Calculated properties

1. Ga₆Ba (space group P4/mmm): PET-MAD-S 1.6 (machine-learned potential) mean atomic volume 22.1 Å3/atom
2. InTaZr₂ (space group P4/mmm): HSE06 hybrid DFT mean atomic volume 21.3 Å3/atom
3. ordered Mg₀.₅Cd₀.₅Ge₂ (space group P2/m): HSE06 hybrid DFT mean atomic volume 21.9 Å3/atom
4. Ni₂PdMn (space group C2/m): DFT (PBEsol) mean atomic volume 12.0 Å3/atom
5. Be₂MgAs₂ (space group P-3m1): r2SCAN meta-GGA mean atomic volume 15.9 Å3/atom
6. HfLaAs (space group P4/nmm): optB88-vdW mean atomic volume 24.8 Å3/atom
7. In₂Zn₂CdO₆ (space group R3m), +3% (11-20) biaxial strain: DFT (PBEsol) mean atomic volume 13.8 Å3/atom
8. Tl₂CuAgS₄ (space group I-42m): HISS mean atomic volume 23.5 Å3/atom
9. Cu3Ag (space group I4/mmm): DFT (PBEsol) mean atomic volume 12.7 Å3/atom
10. W (space group Im-3m): DFT (PBEsol) mean atomic volume 15.7 Å3/atom [measured: volume 15.85 Å³/atom (298 K, diffraction)]
11. SrAg2Au (space group R3m): rMS-RPBEl mean atomic volume 25.3 Å3/atom
12. TaNbAs2 (space group Pc): PET-OMat-S (machine-learned potential) mean atomic volume 17.7 Å3/atom
13. AlGa₂BP₄ (space group Amm2), -1.5% uniaxial strain parallel to [010]: DFT-LDA mean atomic volume 17.6 Å3/atom
14. Au₃Cs₃P₂ (space group R-3m): DFT (PBEsol) mean atomic volume 30.9 Å3/atom
15. Zn₃HgS₂Se₂ (space group P3m1): Stillinger-Weber (force field) mean atomic volume 22.6 Å3/atom
16. Al₂Mn (space group P6/mmm): SevenNet-l3i5 (machine-learned potential) (remark: not the ground state) mean atomic volume 14.3 Å3/atom